Calculated properties

GST-124, isolated sheet, +3% equibiaxial in-plane strain; r²SCAN (remark: doubtful); valence band maximum below the vacuum level: 4.88 eV
CuPtNiAl3 (Amm2, No. 38); r²SCAN; volume: 13.0 Å3/atom
Nb3HfO8 (C222); PBEsol; density: 6.631 g/cc; average nearest-neighbor distance ⟨d_NN⟩: 2.011 Å; lattice parameter along the a axis: 5.706 Å; b-axis length: 8.996 Å; unit-cell parameter c: 5.710 Å; average nearest-neighbor distance at the 6-coordinate Hf site: 2.063 Å
MgGeO2 (Cmc2_1, No. 36); rev-vdW-DF2; theoretical direct band gap: 2.399 eV
Au2Se3 (Fdd2); PBE; volume: 24.4 Å3/atom
CsCl-type FeCo; PBE; formation energy from the elements: -0.10 eV/atom
CoPt2Si6 (I4/mmm, No. 139); PET-OMat-S (machine-learned potential); lowest zone-center optical phonon frequency (negative if imaginary): 64.59 cm^-1
ordered Ta0.8Nb0.2N (P-6m2, No. 187); PBE; density of states N(E) averaged over approximately E_F ± 0.2 eV: 0.042 states/eV per atom
alpha-manganous sulfate, (100) in-plane biaxial strain of -0.75%; LDA; hole effective mass (harmonic mean over directions): 1.236 m0; maximum local spin moment: 4.825 μB; vs experiment: unstrained MnSO4 (Cmcm): ordered moment = 4.8 μB (for Mn, 4.2 K, neutron powder diffraction)
ordered ZnS0.5Se0.5 (P3m1, No. 156), P3m1 configuration, 25% heteroatomic pairs; PBE; theoretical E_gap: 1.50 eV
NbVC (P3m1, No. 156), (11-20) in-plane biaxial strain of +4.5%; WC; density of states N(E) averaged over approximately E_F ± 0.2 eV: 0.542 states/eV per atom
In4BP3Sb2 (R3m, No. 160); PBEsol; volume: 26.0 Å3/atom
SnSi6C7 (R3m, No. 160), uniaxially strained by -1.2% along [0001]; PBEsol; theoretical E_gap: 0.44 eV
NbZr3Se8 (Pmm2, No. 25); GFN1-xTB (tight binding) (remark: doubtful: it relaxed to a cell whose proportions differ from the given one's by over 8%; without LO-TO splitting); ω_max(Γ): 247 cm^-1
InMo (Pm-3m, No. 221); PBE; volume: 18.2 Å3/atom
CaZn5O6 (R3, No. 146); r²SCAN; average electron effective mass: 0.24 m0